## TlSe-type InGaTe2 (I4/mcm)
r2SCAN+rVV10 results
B_0: 25 GPa

## rhombohedral YBO3 (R-3c)
r2SCAN+rVV10 results
B_0: 151 GPa
measured: YBO3 (monoclinic pseudo-vaterite, C2/c): bulk modulus = 164 GPa (high-pressure powder XRD)